First-principles data

compound, symmetry, case, theory, V/N [Å3/atom], experiment
orthorhombic C6H18AlCl3N2, Pnma, +1% uniaxial strain along [100], HSE06+D3, 10.0, "unstrained C6H18AlCl3N2 (Pnma): volume = 10.38 Å³/atom (203 K, diffraction)"
monoclinic C16H6Cl2N4, P21/c, -, r²SCAN+D3(BJ), 11.2, "volume = 11.69 Å³/atom (296 K, diffraction)"